ScSn$_2$ (I4$_1$/amd); PBE; formation energy from the elements -0.47 eV per atom
antimony, 2D slab; PBEsol+D3(BJ) (remark: doubtful); E$_{vac}$ − E$_F$ 3.79 eV
GeSi3 (P21/m); LDA; theoretical direct band gap 0.236 eV
manganese disulfide (Pnnm); rev-vdW-DF2 (remark: not the ground state); V/N 13.9 A^3/atom [experiment: MnS2 (Pa-3): volume 18.76 Å³/atom (diffraction)]
BaSc2HfO6 (P4/mmm); MACE-MPA-0 (machine-learned potential) (remark: without LO-TO splitting); highest-frequency Γ mode without LO–TO splitting 848 cm^-1
GST124 (R$\bar{3}$m), -1.5% uniaxial deformation along [1$\bar{1}$00]; PBEsol; unit cell dimension c 39.01 Å; ρ 6.819 g/cc; mean NN distance 2.963 Å; shortest center-to-vertex distance in the Te coordination polyhedron 2.925 Å; distance from Te to its farthest first-shell neighbor 3.244 Å; average transverse strain 0.547 % [experiment: unstrained GeSb2Te4 (stable, layered, R-3m): a = 4.24, c = 41.125 Å, density 6.467 g/cm³ (calculated from lattice parameters)]
SnGe3Se4 (Pm), +2% uniaxial strain along [100], other dimensions held; r2SCAN; theoretical direct band gap 1.110 eV
HfWN$_2$ (P$\bar{6}$m2), ε = +3% along [1$\bar{1}$00], all other strain components zero; PBEsol; N(E) within ~0.2 eV of E$_F$ 0.351 states/eV per atom; energy relative to the unstrained structure 11.76 meV per atom; uniaxial stress (tension positive) 11.64 GPa